DFT results

Cu3Au-type Pt3In, point defect As(In), sublattice concentration 1/8 by GGA-PBEsol → substitutional energy 1.12 eV
monoclinic Lu2O3 [C2/m], (100) surface, 4.5 Å film by HISS → calculated minimum direct band gap 4.775 eV; vs experiment: bulk Lu2O3 (Ia-3): band gap = 5.5 eV (optical edge)
(100)-oriented ordered In0.2Al0.8Sb surface [I-4m2], 8.8 Å slab by HSE06 → calculated band gap 1.25 eV
(100)-oriented UPS surface [P4/nmm], 7.4 Å slab by PBEsol+SOC → surface energy 1.40 J/m²
Ba2SnBi2 [P4/mbm], neutral H interstitial, 30-atom cell by rev-vdW-DF2 → density of states N(E) averaged over approximately EF ± 0.4 eV 0.459 states/eV per atom
CaMgZn2Al intermetallic [I-4m2], (100) face, 10.5 Å slab by HSE06 → calculated band gap 0.00 eV
Y5Ge2O12 [C2/m], point defect S(O) (site 3 of 4), sublattice concentration 1/24 by HSE06 → substitutional energy -0.18 eV
(11-20)-oriented Na2Nb2Se3S surface [P3m1], 8.7 Å slab by HISS → ionization energy 4.92 eV